Simulation summary

compound  space group  system  theory  cell volume per atom [A^3/atom]  measured
SnSi3O6  R3  R3 order with 54% unlike pairs  rev-vdW-DF2  12  -
CoNi2Pb  P4/mmm  -  DFT (PBEsol)  13  -
SnZrO3  Amm2  +1% biaxial strain in the (010) plane  r2SCAN meta-GGA  15  -
Sr₂AgPd₃Al₄  P4̄m2  -  r2SCAN meta-GGA  21  -
AuLi₂  Pnma  -  PET-OMAD-S (machine-learned potential)  15  -
α-silver antimony sulfide  C2/c  -1.2% (100) biaxial strain  PET-OMat-S (machine-learned potential)  24  unstrained AgSbS2 (C2/c): volume = 23.17 Å³/atom (diffraction)
SnGe₃  R3m  -  GFN1-xTB (tight binding)  26  -
PtPd₂Zn₆  C2/m  -  r2SCAN meta-GGA  14  -